Calculated properties

Calculations on Pd3Au2AgSn6 (C2/m) with PET-OMat-S (machine-learned potential) yield a volume of 22.3 Å³ per atom. Calculations on SnC (C2/m) with PET-OMAD-S (machine-learned potential) yield a volume of 16.6 Å³ per atom. With SG4, we obtain for SrCaPd2O6 (Amm2) a volume of 11.6 Å³ per atom. Calculations on BaLu2NiO5 (Immm) with DFT-r2SCAN yield a volume of 13.2 Å³ per atom. Measurements on BaLu2NiO5 (Pnma) find a volume of 13.13 Å³/atom (diffraction). Calculations on Ti3VC2P2 (P3m1) with DFT-r2SCAN yield a volume of 12.2 Å³ per atom. Calculations on ordered HfTe0.25Se0.75 (C2) with mBEEF yield a volume of 19.8 Å³ per atom. With rev-vdW-DF2, we obtain for InSb2Se4 (C2/m) a volume of 26.4 Å³ per atom. Calculations on Zr4Ti4Cu3Ag (I4mm) with EAM (force field) (remark: doubtful: it relaxed to a cell whose proportions differ from the given one's by over 8%) yield a volume of 17.6 Å³ per atom.